Calculated properties

- TiCoCuZn [F$\bar{4}$3m]: PBEsol elastic modulus C$_{12}$ 156.5 GPa, elastic modulus C$_{44}$ 90.85 GPa, largest local magnetic moment (spin contribution) 0.217 μ_B, ν (Hill average) 0.367, polycrystalline longitudinal sound velocity 5.458 km/s, speed of sound (shear waves, polycrystal) 2.505 km/s
- MnCo3Pt2Ni2 [P-4m2], at 8 GPa: HSE06 total magnetic moment per atom 1.52 μ_B/atom
- PtBiSe [Pmn2$_1$]: PET-MAD-S 1.6 (machine-learned potential) frequency of the lowest Γ-point optical mode (negative values denote imaginary frequencies) 53.49 1/cm
- NiSi [Pmmn], +3.6% shear strain between [010] and [100]: r2SCAN DOS near E$_F$ (about ±0.2 eV) 0.263 states/eV per atom, ⟨v$_F$⟩ 6.054 10⁵ m/s, strain-induced change in total energy 5.935 meV/atom, shear stress 4.604 GPa
- Sc$_5$InN$_6$ [P4/mmm], under biaxial strain of -1% in the (001) plane: PET-MAD-S 1.6 (machine-learned potential) V/N 11.3 Å³/atom
- ZnAs$_2$F$_{12}$ [P$\bar{1}$], at p = 4.5 GPa: r2SCAN+D3(BJ) length of lattice vector a 4.632 Å, b 5.085 Å, unit cell dimension c 7.998 Å, ρ 4.604 g/cm^3, mean NN distance 1.756 Å, d$_{min}$(F–first shell) 1.687 Å
- La$_3$B$_2$C$_2$N$_2$ [C2/m]: CHGNet 0.3.0 (machine-learned potential) V/N 16.1 Å³/atom
- C$_6$H$_{10}$Cl$_4$N$_4$Pt [P$\bar{1}$], at p = 1.5 GPa: rVV10 V/N 11.5 Å³/atom; vs experimental value: C6H10Cl4N4Pt (P-1) at ambient pressure: volume 12.15 Å³/atom (293 K, diffraction)
- SrTi2HfO6 [P-6m2]: PBEsol DOS near E$_F$ (about ±0.2 eV) 0.792 states/eV per atom, spin polarization around the Fermi energy 86.78 %, largest local magnetic moment (spin contribution) 0.782 μ_B
- Mg6GeO8 [Fm-3m], +0.8% biaxial strain in the (001) plane: HSE06 ρ 3.871 g/cm^3, mean NN distance 2.002 Å, d$_{min}$(Mg–first shell) 2.083 Å, longest Mg–X distance (X = first-shell neighbor) 2.121 Å, perpendicular strain ε$_⊥$ along the (001) normal -0.537 %
- Mn$_2$GeCl$_6$ [C2/m], ferromagnetic alignment: rVV10 length of lattice vector a 15.83 Å, b 3.771 Å, unit cell dimension c 7.308 Å, ρ 3.046 g/cm^3, mean NN distance 2.566 Å
- CoNi$_4$Fe$_3$ [Cmm2]: r2SCAN total magnetic moment per atom 1.60 μ_B/atom
- Ti [Fd$\bar{3}$m]: PBEsol V/N 17.4 Å³/atom; vs experimental value: Ti (P63/mmc): volume 17.66 Å³/atom (diffraction)
- Ge$_2$Si$_5$C [P3m1], at p = 12 GPa: LAK DOS near E$_F$ (about ±0.2 eV) 0.083 states/eV per atom
- CdLa$_2$MnO$_6$ [R$\bar{3}$]: r2SCAN calculated energy gap 2.54 eV
- VIr$_2$ [Cmcm]: SevenNet-0 (machine-learned potential) V/N 14.1 Å³/atom